First-principles data

With DFT-PBEsol, we obtain for Rb₃GaP₂O₈ (C2/m) an elastic Debye temperature θ_D of 387.3 K. Calculations on Pd₅Ag (P4/mmm) with optPBE-vdW yield an electronic density of states near the Fermi level (within about 0.2 eV) of 1.742 states/eV per atom. Calculations on Ag₅Ge (Amm2) with HSE12 yield a calculated energy gap of 0.00 eV. Calculations on Ti₃Co₂Cu (P4/mmm) ((001) biaxial strain, ε = -1.5%) with PET-OMat-S (machine-learned potential) yield a lowest q = 0 optical phonon frequency ν_opt (minus sign if imaginary) of 87.60 cm^-1. With HISS+SOC, we obtain for 4H-stannic sulfide (+1.5% [1-100]/[11-20] shear strain) a calculated energy gap of 2.54 eV. Experiment gives unstrained SnS2 (4-layer polytype, P63mc) a band gap of 2.22 eV (optical absorption). Calculations on SrCuO2 (Cmcm) (at 7.5 GPa) with DFT-r2SCAN yield a lowest q = 0 optical phonon frequency ν_opt (minus sign if imaginary) of 71.80 cm^-1. With DFT-r2SCAN, we obtain for CsNO3 (Pmmn) (+2% biaxial strain in the (100) plane) a largest N–ligand distance in the first coordination shell of 1.258 angstrom and a strain perpendicular to the (100) plane of -1.366 %. Calculations on NbW₅ (P-3m1) with SevenNet-l3i5 (machine-learned potential) yield a polycrystalline shear modulus in the Voigt-Reuss-Hill approximation of 78.06 GPa, a VRH Young's modulus of 215.2 GPa, an elastic stiffness coefficient c11 of 402.8 GPa, an elastic stiffness coefficient c12 of 249.9 GPa, an elastic stiffness coefficient c13 of 239.8 GPa and an elastic stiffness coefficient c33 of 394.0 GPa.